{"formula": "Sr2BiTaO6", "sg": "R3, no. 146", "xc": "r²SCAN", "energy of formation [eV per atom]": -2.75}
{"formula": "(10-11) Ba2Rh3Ga surface", "sg": "R-3m, no. 166", "xc": "r²SCAN", "work function [eV]": 2.15}
{"formula": "Cl–Si(O)–Si–Cl dimers", "xc": "r2SCAN ΔSCF with a full core hole", "Si 2p shift of the right atom [eV]": 0.76}
{"formula": "DyCoSi3", "sg": "P-6m2", "xc": "r²SCAN", "bulk modulus [GPa]": 141}
{"formula": "Na3Sc2O4F", "sg": "R-3m, no. 166", "xc": "r²SCAN", "hole self-trapping energy [eV]": 0.44, "depth of the self-trapped hole's level [eV]": 1.52}
{"formula": "4H polytype of SiC containing 10^17.5 Al dopant atoms/cm³ after growth at 1880 °C with anion share 1", "xc": "r2SCAN", "log10 of the holes per cm³": 17.09, "log10 of the compensating charge per cm³": 12.27, "log10 of the solubility per cm³": 20.35, "supersaturation [eV]": -1.89}
{"formula": "Ni3SnSi", "sg": "P-6m2, no. 187", "xc": "r²SCAN", "energy of formation [eV per atom]": -0.36}
{"formula": "Ac8(AsO3)7(AsO4)", "sg": "P1, no. 1", "case": "neutral missing O atom", "xc": "LDA", "change of the net moment by a vacancy [μB]": 0.00}
{"formula": "Ba3Rh7B6", "sg": "F222", "case": "(113) surface", "xc": "r²SCAN", "surface energy [J/m²]": 1.14}
{"formula": "EuCd2Sb2", "sg": "P-3m1", "xc": "r2SCAN+rVV10", "calculated band gap [eV]": 0.00, "measured": "band gap 0.52 eV (4 K, infrared transmission edge)"}
{"formula": "(01-12) delafossite CuGaO2 surface", "sg": "R-3m, no. 166", "xc": "r2SCAN+rVV10", "surface energy [J/m²]": 1.06}
{"formula": "FeOF", "sg": "Pmmn", "xc": "r2SCAN+rVV10", "energy of formation [eV per atom]": -2.06}